Computed values

- tetragonal InAgO$_{2}$ [#99]: PBE+D3 theoretical band gap 0.00 eV [measured: InAgO2 (3-layer polytype, R-3m): band gap 2.05 eV (powder, diffuse reflectance)]
- triclinic FeC$_{2}$N$_{2}$S$_{2}$ [#2], biaxial ε$_{∥}$ = +1.6%, (001) plane: optB88-vdW net magnetic moment μ 0.00 Bohr magnetons per atom
- monoclinic Sn$_{3}$GeSi$_{2}$N$_{8}$ [#6], uniaxial strain ε = +0.75% along [010]: DFT-PBE electron effective mass 0.23 m₀
- tetragonal Co$_{8}$MoNb$_{2}$Ta [#115]: MACE-MPA-0 (machine-learned potential) formation energy per atom -0.13 eV per atom
- cubic FePd [#221]: DFT-r2SCAN (remark: not the ground state) net magnetic moment μ 1.80 Bohr magnetons per atom [measured: Fe0.5Pd0.5 (alloy, Fm-3m): saturation moment per atom 1.586 μB]
- NiO [P42/mnm], on the lattice of ZnO: DFT-PBE net magnetic moment μ 0.98 Bohr magnetons per atom
- cubic IrBaO$_{3}$ [#221]: DFT-PBE ν$_{H}$ 0.341, polycrystalline longitudinal sound velocity 5.064 km/s, polycrystalline transverse sound velocity 2.485 km/s, elastic-constant Debye temperature T$_{D}$ 348.1 K [measured: IrBaO3 (3C): Debye temperature 335 K (calorimetric, low-temperature specific heat)]
- cubic Nb$_{2}$Pb$_{2}$O$_{7}$ [#227]: DFT-PBE unit-cell parameter a 10.81 Å, crystal density 7.499 g/cc, average nearest-neighbor distance 2.104 Å [measured: a = 10.508 Å (cubic pyrochlore)]